DFT results

| formula | symmetry | functional | result | lab value |
|---|---|---|---|---|
| KAlSb4 | Pnma | r2SCAN+rVV10 | bulk modulus 26 GPa | - |
| Pt2Cu3 | R-3m | r²SCAN | formation energy -0.14 eV/atom | - |
| Ag2MgSnS4 | P-42m | r²SCAN | net magnetic moment 0.00 μB/atom | - |
| zirconium(IV) molybdate | P-3m1 | r²SCAN | density 3.71 g/cm³; energy above competing phases 6 meV/atom; cohesive energy 6.14 eV/atom | ZrMo2O8 (phase not stated): density 3.9 g/cm³ |
| Bi3InTe6 | R3m | r2SCAN+rVV10 | density 6.97 g/cm³; energy above competing phases 16 meV/atom; cohesive energy 2.80 eV/atom | - |
| SrZrO3 | Cmcm | r2SCAN+rVV10 | volume 13.8 Å³/atom | SrZrO3 (Pnma): volume 13.79 Å³/atom (diffraction) |
| Li3TlCl6 | C2/m | PBE0 | band gap by PBE0 4.33 eV | - |
| KSnO2 | P-1 | r²SCAN | formation energy -1.71 eV/atom | - |
| Pd2ZrGe | P63/mmc | r²SCAN | density 9.18 g/cm³; energy above competing phases 138 meV/atom; cohesive energy 5.15 eV/atom; states at Fermi level 0.74 per eV per atom | - |
| LaNb2O6 | P-1 | r²SCAN | density 5.41 g/cm³; energy above competing phases 49 meV/atom; cohesive energy 6.92 eV/atom | - |
| Ba7SnAs16S32 | P1 | HSEsol | net magnetic moment 0.00 μB/atom | - |
| LaAlTeO6 | P312 | r²SCAN | net magnetic moment 0.00 μB/atom | - |